- intermetallic Ta₃Cr (P4/mmm): LDA density of states within about 0.2 eV of the Fermi energy 1.230 states/eV per atom, average vF 4.227 10⁵ m/s
- LaSO (110) surface (Cmce), thickness t = 8.0 Å: LDA E_vac − E_CBM 2.1 eV
- tantalum nickel boride TaNiB (Cmcm), (001) surface plane, thickness t = 4.6 Å: WC (remark: doubtful) density of states within about 0.2 eV of the Fermi energy 0.872 states/eV per atom
- HgCdC₄N₄S₄ (P1), neutral V_N defect, 28-site supercell: HSE06 calculated widest DOS gap near the Fermi level EF 1.442 eV, calculated HOMO-LUMO gap 1.278 eV, cell spin magnetic moment 1 μ_B, highest spin moment of any atom 0.290 μ_B; vs experiment: undoped HgCdC4N4S4 (I-4): band gap 3.27 eV
- intermetallic NbV₃Rh₄In₂ (Amm2): HSE06 calculated bandgap energy 0.0 eV
- Ge₃Se₂S (Amm2): OFR2 (remark: doubtful: it includes the strain energy of another functional's geometry) mixing energy relative to GeS and GeSe in the Amm2 structure 6.141 meV per atom
- In2GaAlN4 (P-42m), neutral Ga vacancy, 32-atom cell, from the pure elements: SOGGA formation energy E_f 7.5 eV
- SrMgNiGa (R3m), Zr substituting for Sr, 1 in 8: HSE06 density of states within about 0.4 eV of the Fermi energy 0.520 states/eV per atom
- NbMo2Se4Te2, Bi substituting for Mo (next to 6 Se) in a sheet, 1 in 6: N12 electron work function 4.9 eV
- La5NiTe2 (Pbam): PBEsol lowest zone-centre optic mode frequency (negative when imaginary) 31.37 1/cm
- Ti₆CSb (R3̄), Ge_Sb defect, on 1 of 4 sublattice sites: PBEsol density of states within about 0.4 eV of the Fermi energy 0.886 states/eV per atom
- intermetallic TaV₂Fe₃ (101) surface (P4/mmm), thickness t = 10.7 Å: HSE06 (remark: doubtful: it includes the strain energy of another functional's geometry) surface energy 3.3 J/m2
- MoSSe (R3m), sheet, 1 monolayer: MS1 (remark: doubtful) IP 6.1 eV
- Ta2NbCo2Mo4 (C2/m): PBEsol formation energy from the elements 0.0 eV atom⁻¹
- yttrium gallium silicide Y₂GaSi₂ (Immm): r2SCAN+D3(BJ) volume 20 Å³/atom
- zirconium tantalum silicide Zr₂TaSi₂ (P4/mbm), (100) surface plane, thickness t = 10.2 Å: TM electron work function 3.8 eV